Formula, Symmetry, Functional, Calculated band gap [eV], experiment
gallium iodate, "P6₃, #173", HSE, 5.1, "band gap 3.94 eV (powder, optical measurement)"
ZrNI, R-3m, HSE, 1.4, -
Sc1 Se2, "C2/m, #12", HSE, 0.9, -
CuAu-ordered InAlAs2, P-4m2, HSE, 1.5, -